DFT results

With DFT-PBEsol, we obtain for Al2GaIn3N6 in P3m1, No. 156 ((11-20) biaxial strain, ε = -1.2%) a lattice constant a of 3.303 Å, a lattice constant c of 16.19 Å, a density of 5.928 g/cm³, a mean distance to the nearest neighbour of 1.966 Å, a shortest distance from Ga to its first shell of neighbours of 1.911 Å and a longest distance from Ga to its first shell of neighbours of 2.009 Å.

Experimentally, unstrained Nb5N6 (P63/mcm) has a = 5.193, c = 10.38 Å (diffraction). Calculations on Nb5N6 in P63/mcm (-2% biaxial strain in the (11-20) plane) with DFT-r2SCAN yield a lattice constant a of 5.149 Å, a lattice constant c of 10.20 Å, a density of 7.652 g/cm³, a mean distance to the nearest neighbour of 2.118 Å, a shortest distance from Nb to its first shell of neighbours of 2.097 Å and a longest distance from Nb to its first shell of neighbours of 2.197 Å.

With DFT-PBE, we obtain for In4LaNi2 in Pnma, No. 62 a lattice constant a of 18.36 Å, a lattice constant b of 4.537 Å and a lattice constant c of 7.077 Å.

Calculations on HfSe2Te2Ti in P3m1, No. 156 ((0001) biaxial strain, ε = -1.5%) with r2SCAN+D3(BJ) yield a lattice constant a of 3.702 Å, a lattice constant c of 12.97 Å, a density of 6.901 g/cm³, a mean distance to the nearest neighbour of 2.665 Å, a shortest distance from Se to its first shell of neighbours of 2.543 Å and a longest distance from Se to its first shell of neighbours of 2.629 Å.

Calculations on AlGaIn4Sb6 in P3m1, No. 156 ((0001) biaxial strain, ε = -2.4%) with DFT-PBE yield a lattice constant a of 4.494 Å, a lattice constant c of 45.57 Å, a density of 5.362 g/cm³, a mean distance to the nearest neighbour of 2.755 Å, a shortest distance from Ga to its first shell of neighbours of 2.692 Å and a longest distance from Ga to its first shell of neighbours of 2.729 Å.

Measurements on unstrained ZnS (α, hexagonal, P63mc) find a density of 3.98 g/cm³. Calculations on zinc sulfide in P3m1, No. 156 ((0001) biaxial strain, ε = -2%) with DFT-PBEsol yield a lattice constant a of 3.712 Å, a lattice constant c of 43.93 Å, a density of 4.322 g/cm³, a mean distance to the nearest neighbour of 2.297 Å, a shortest distance from Zn to its first shell of neighbours of 2.296 Å and a longest distance from Zn to its first shell of neighbours of 2.315 Å.

Calculations on Mo2S8VW in Imm2, No. 44 ((010) biaxial strain, ε = -3.6%) with r2SCAN+D3(BJ) yield a lattice constant a of 3.056 Å, a lattice constant b of 24.64 Å, a lattice constant c of 5.296 Å, a density of 5.689 g/cm³, a mean distance to the nearest neighbour of 2.353 Å and a shortest distance from S to its first shell of neighbours of 2.315 Å.

Calculations on PZT 50/50 in P4mm, No. 99 with DFT-PBEsol yield a lattice constant a of 5.629 Å, a lattice constant c of 4.271 Å, a density of 7.968 g/cm³, a mean distance to the nearest neighbour of 2.035 Å, a shortest distance from Zr to its first shell of neighbours of 1.979 Å and a longest distance from Zr to its first shell of neighbours of 2.292 Å.

Calculations on ScNbH2 in Pmmm (+1.2% biaxial strain in the (100) plane) with DFT-PBE yield a lattice constant a of 3.049 Å, a lattice constant b of 3.126 Å, a lattice constant c of 4.975 Å, a density of 4.898 g/cm³, a mean distance to the nearest neighbour of 1.959 Å and a shortest distance from Sc to its first shell of neighbours of 2.029 Å.

Calculations on HfTa in Cmmm, No. 65 with DFT-PBEsol yield a lattice constant a of 3.351 Å, a lattice constant b of 4.763 Å, a lattice constant c of 4.809 Å, a density of 15.55 g/cm³ and a mean distance to the nearest neighbour of 2.912 Å.

Calculations on Nb2O8TiW in Pm, No. 6 with DFT-r2SCAN yield a lattice constant a of 4.848 Å, a lattice constant b of 2.884 Å, a lattice constant c of 9.711 Å, a density of 6.672 g/cm³, a mean distance to the nearest neighbour of 1.979 Å and a β of the conventional cell of 90.89 °.

With DFT (LDA), we obtain for MgCdZn2O4 in P3m1 (at 8 GPa) a lattice constant a of 3.207 Å, a lattice constant c of 10.60 Å, a density of 5.828 g/cm³, a mean distance to the nearest neighbour of 1.937 Å, a shortest distance from O to its first shell of neighbours of 1.899 Å and a longest distance from O to its first shell of neighbours of 2.140 Å.

With DFT-PBEsol, we obtain for SrCaTi2O6 in I-42m a lattice constant a of 5.405 Å, a lattice constant c of 7.805 Å, a density of 4.652 g/cm³, a mean distance to the nearest neighbour of 2.057 Å, a shortest distance from Ca to its first shell of neighbours of 2.427 Å and a longest distance from Ca to its first shell of neighbours of 2.703 Å.

With DFT-PBEsol, we obtain for Zn2SSe in R3m (at 1 GPa) a lattice constant a of 3.865 Å, a lattice constant c of 18.96 Å, a density of 4.909 g/cm³, a mean distance to the nearest neighbour of 2.338 Å, a shortest distance from Zn to its first shell of neighbours of 2.306 Å and a longest distance from Zn to its first shell of neighbours of 2.428 Å.

In the lab, Cu5Sn2Te7 (C2) shows a = 13.549, b = 6.052, c = 9.568 Å (on the paper's own axes). Calculations on Cu5Sn2Te7 in C2, No. 5 ([001] axis strained uniaxially by -2%) with DFT-PBEsol yield a lattice constant a of 13.53 Å, a lattice constant b of 6.076 Å, a lattice constant c of 9.331 Å, a density of 6.323 g/cm³, a mean distance to the nearest neighbour of 2.566 Å and a shortest distance from Cu to its first shell of neighbours of 2.524 Å.

With DFT-PBEsol, we obtain for Hf2CoNi3Si4 in C222 (-2% uniaxial strain along [100]) a lattice constant a of 5.125 Å, a lattice constant b of 9.716 Å, a lattice constant c of 5.239 Å, a density of 8.967 g/cm³, a mean distance to the nearest neighbour of 2.346 Å and a shortest distance from Co to its first shell of neighbours of 2.229 Å.

As measured, unstrained BaCd2P2 (P-3m1) has a = 4.402 Å (powder, Guinier X-ray diffraction). Calculations on BaCd2P2 in P-3m1, No. 164 ((0001) biaxial strain, ε = -0.8%) with DFT-PBE yield a lattice constant a of 4.415 Å, a lattice constant c of 7.639 Å, a density of 5.460 g/cm³, a mean distance to the nearest neighbour of 2.788 Å, a shortest distance from Ba to its first shell of neighbours of 3.255 Å and a longest distance from Ba to its first shell of neighbours of 3.255 Å.

With DFT-PBEsol, we obtain for Mg3O8Zn5 in P3m1, No. 156 a lattice constant a of 3.259 Å, a lattice constant c of 20.63 Å, a density of 4.619 g/cm³ and a mean distance to the nearest neighbour of 1.973 Å.

Calculations on Hf2KLaO6 in I-42m, No. 121 with DFT-r2SCAN yield a lattice constant a of 5.718 Å, a lattice constant c of 8.339 Å, a density of 7.686 g/cm³ and a mean distance to the nearest neighbour of 2.187 Å.

Measurements on Li3AsO4 (Pnma) find a = 10.76 Å (X-ray powder diffraction, on the paper's own axes). Measurements on unstrained Li3AsO4 (orthorhombic, Pnma) find a density of 3.07 g/cm³. With DFT-PBE, we obtain for gamma-lithium arsenate in Pnma, No. 62 ((001) biaxial strain, ε = -1.5%) a lattice constant a of 10.73 Å, a lattice constant b of 6.248 Å, a lattice constant c of 5.206 Å, a density of 3.041 g/cm³, a mean distance to the nearest neighbour of 1.802 Å and a shortest distance from As to its first shell of neighbours of 1.715 Å.

With DFT-PBE, we obtain for BiO3Ru in R3c, No. 161 ((0001) biaxial strain, ε = +1.5%) a lattice constant a of 5.882 Å, a lattice constant c of 12.50 Å, a density of 9.520 g/cm³, a mean distance to the nearest neighbour of 2.144 Å, a shortest distance from O to its first shell of neighbours of 2.078 Å and a longest distance from O to its first shell of neighbours of 2.096 Å.

With PBE+U, we obtain for Ag8Cu3Cr2O10 in Cm a lattice constant a of 8.411 Å, a lattice constant b of 14.30 Å, a lattice constant c of 6.249 Å and a β of the conventional cell of 115.5 °.

With DFT-PBE, we obtain for CoFeNi2 in F-43m, No. 216 a lattice constant a of 5.648 Å, a density of 8.559 g/cm³ and a mean distance to the nearest neighbour of 2.446 Å.

With DFT-PBEsol, we obtain for a sheet of TiSnS4 a lattice constant a of 3.489 Å, a lattice constant b of 6.211 Å, a mean distance to the nearest neighbour of 2.458 Å and a height between the outermost atoms of 2.904 Å.

As measured, Co3S4 (Fd-3m) has a = 9.401 Å (linnaeite, spinel type, 298 K, X-ray diffraction) and a density of 4.8772 g/cm³ (linnaeite, spinel type, 298 K, X-ray diffraction). Calculations on linnaeite (tricobalt tetrasulfide) with DFT-PBEsol yield a lattice constant a of 9.148 Å, a density of 5.293 g/cm³, a mean distance to the nearest neighbour of 2.129 Å, a shortest distance from Co to its first shell of neighbours of 2.091 Å and a longest distance from Co to its first shell of neighbours of 2.225 Å.

Calculations on IPW in P-6m2, No. 187 (pressurized to 8 GPa) with PBE+D3(BJ) yield a lattice constant a of 3.241 Å, a lattice constant c of 11.92 Å, a density of 10.46 g/cm³, a mean distance to the nearest neighbour of 2.586 Å, a shortest distance from W to its first shell of neighbours of 2.416 Å and a longest distance from W to its first shell of neighbours of 2.756 Å.

Calculations on HfO4Sn in Cmmm, No. 65 ((001) biaxial strain, ε = -0.75%) with DFT-PBEsol yield a lattice constant a of 6.723 Å, a lattice constant b of 6.774 Å, a lattice constant c of 3.211 Å, a density of 8.204 g/cm³, a mean distance to the nearest neighbour of 2.062 Å and a shortest distance from O to its first shell of neighbours of 2.058 Å.

With PBE+D3(BJ), we obtain for Ga3InSe2Te2 in P3m1, No. 156 (pressurized to 2 GPa) a lattice constant a of 3.940 Å, a lattice constant c of 15.92 Å, a density of 5.717 g/cm³, a mean distance to the nearest neighbour of 2.556 Å, a shortest distance from Ga to its first shell of neighbours of 2.430 Å and a longest distance from Ga to its first shell of neighbours of 2.631 Å.

Experiment gives TiBr3 (P63/mcm) a = 6.595, c = 6.095 Å (powder). Experiment gives TiBr3 (rhombohedral, R-3) a density of 4.24 g/cm³ (X-ray diffraction). With PBE+D3(BJ), we obtain for beta-titanium tribromide a lattice constant a of 6.553 Å, a lattice constant c of 5.894 Å, a density of 4.358 g/cm³, a mean distance to the nearest neighbour of 2.559 Å, a shortest distance from Ti to its first shell of neighbours of 2.559 Å and a longest distance from Ti to its first shell of neighbours of 2.559 Å.

With DFT-PBEsol, we obtain for MgHgSe2 in Pm a lattice constant a of 5.997 Å, a lattice constant b of 4.299 Å, a lattice constant c of 12.80 Å, a density of 5.778 g/cm³, a mean distance to the nearest neighbour of 2.592 Å and a β of the conventional cell of 90.01 °.

As measured, unstrained AlC2Ta3 (P63/mmc) has a = 3.1, c = 19.2 Å (293 K, diffraction) and a density of 12.2 g/cm³ (theoretical density from lattice parameters). With DFT-PBE, we obtain for AlC2Ta3 MAX phase ((0001) biaxial strain, ε = -1.5%) a lattice constant a of 3.055 Å, a lattice constant c of 19.47 Å, a density of 12.54 g/cm³, a mean distance to the nearest neighbour of 2.299 Å, a shortest distance from Ta to its first shell of neighbours of 2.181 Å and a longest distance from Ta to its first shell of neighbours of 2.208 Å.

Measurements on unstrained MgSiN2 (Pna21) find a density of 3140 kg/m³ (ceramic, 300 K). Calculations on chalcopyrite magnesium silicon nitride ([110] axis strained uniaxially by +1%) with DFT-PBEsol yield a lattice constant a of 4.635 Å, a lattice constant c of 7.919 Å, a density of 3.139 g/cm³, a mean distance to the nearest neighbour of 1.841 Å, a shortest distance from Mg to its first shell of neighbours of 2.099 Å and a longest distance from Mg to its first shell of neighbours of 2.104 Å.